DFT results

Zn2SiMoO7 (Cm, no. 8), on the lattice of Cd2SiMoO7 / HSE06 / calculated direct gap E_g,dir 4.130 eV
Ag4TeO5 (P-1), +2% biaxial strain in the (010) plane / PBEsol0 / calculated direct gap E_g,dir 1.749 eV
PbHgSeTe (P63mc), +1.6% biaxial strain in the (0001) plane / HSE06 / calculated direct gap E_g,dir 0.901 eV
PbCu2S2 (I4/mmm, no. 139) / PBE0 / calculated direct gap E_g,dir 1.631 eV
MgZn2O3 (P3m1, no. 156), -1% biaxial strain in the (0001) plane / HSE06@PBE / calculated direct gap E_g,dir 3.100 eV [experiment: MgZn2O3 (alloy, P63mc): band gap 3.99 eV (film, optical transmission)]
half-Heusler TiCoSb (F-43m, no. 216), +2.4% uniaxial strain along [110], other dimensions held / LAK / calculated direct gap E_g,dir 1.846 eV
Sr2GeTe3 (P-3m1, no. 164) / HSE06@PBE / calculated direct gap E_g,dir 1.459 eV
α-quartz GeO2 (P3_221, no. 154) / PBEsol / calculated direct gap E_g,dir 3.111 eV [experiment: band gap 6.6 eV (hexagonal, quartz type)]
In3GaSe3S, two-dimensional (2D) nanosheet, +1.5% biaxial strain in its plane / PBEsol / calculated direct gap E_g,dir 1.440 eV
PbCdSSe (R3m, no. 160), +3% biaxial strain in the (11-20) plane / HSE06@PBE / calculated direct gap E_g,dir 1.499 eV
Pb2HfTiO6 (P4mm), +3% biaxial strain in the (001) plane, other dimensions held / PBEsol / calculated direct gap E_g,dir 2.637 eV
Ba3ZrTi2O9 (Pmm2, no. 25), at 6 GPa / PBE / calculated direct gap E_g,dir 2.487 eV
WO3 (Pm-3m) / GW (G0W0@PBE) / calculated direct gap E_g,dir 2.209 eV [experiment: WO3 (P21/c): smallest direct gap 3.5 eV (direct optical gap, photoelectrochemical)]
Sr2HfSnO6 (P4/m) / PW91 / calculated direct gap E_g,dir 3.565 eV
W4S5Se3 (P3m1, no. 156) / HSE06@PBE / calculated direct gap E_g,dir 1.802 eV
SrBiO2I (Cmcm), -1.5% uniaxial strain along [100] / HSE06@PBE / calculated direct gap E_g,dir 4.280 eV
KBiHf2O6 (Pmm2, no. 25) / PBE0@PBE / calculated direct gap E_g,dir 5.471 eV
HfMoO5 (Pm, no. 6) / PBE0@PBE / calculated direct gap E_g,dir 3.269 eV
InGa6AlN8 (Pm, no. 6) / HSE06@PBE / calculated direct gap E_g,dir 2.723 eV
GaAlAs2 (P3m1), on the lattice of GaAlP2 / HSE06@PBE / calculated direct gap E_g,dir 2.075 eV
Ga2Al2SnO8 (C2/m, no. 12) / r2SCAN / calculated direct gap E_g,dir 3.754 eV
Mg3Zn5O8 (P3m1, no. 156), +3% uniaxial strain along [1-100], other dimensions held / HSE06@PBE / calculated direct gap E_g,dir 2.808 eV
Mg4SnSiO8 (I-4, no. 82) / HSEsol / calculated direct gap E_g,dir 4.544 eV
HgZnSiSe2S2 (P-4), +3% biaxial strain in the (110) plane / PBEsol / calculated direct gap E_g,dir 1.165 eV
orthorhombic tridymite (SiO2) (C222_1, no. 20) / PBE / calculated direct gap E_g,dir 5.567 eV [experiment: SiO2 (P42/mnm): optical gap 8.75 eV (single crystal, 290 K, optical absorption threshold)]
ZrSnSSe3 (P3m1) / HSE06 / calculated direct gap E_g,dir 1.542 eV
CaCd2P2 (P-3m1, no. 164), at 6 GPa / PBE+D3 / calculated direct gap E_g,dir 1.264 eV [experiment: CaCd2P2 (P-3m1) at ambient pressure: band gap 1.58 eV (powder, photoluminescence)]
spinel Na2MoO4, -0.5% uniaxial strain along [001] / HSE06@PBE / calculated direct gap E_g,dir 6.361 eV [experiment: unstrained Na2MoO4 (Fd-3m): optical gap 4.57 eV (absorption edge from [F(R)hv]^2 plot, UV-Vis diffuse reflectance)]
WMoS2Se2 (Pm), -3% biaxial strain in the (001) plane / HSE06@PBE / calculated direct gap E_g,dir 1.725 eV [experiment: WMoS2Se2 (alloy, P63/mmc): optical gap 1.74 eV (nanostructure, UV-Vis absorbance)]
cubic BaZrO3 (Pm-3m, no. 221) / r2SCAN / calculated direct gap E_g,dir 4.040 eV [experiment: smallest direct gap 4.86 eV (cubic perovskite, UV-visible transmittance)]
ScGeBiSe4, two-dimensional (2D) nanosheet / HSE06 / calculated direct gap E_g,dir 1.646 eV
MgHg3Se4 (Pm, no. 6), on the lattice of MgHg3S4 / r2SCANh / calculated direct gap E_g,dir 1.035 eV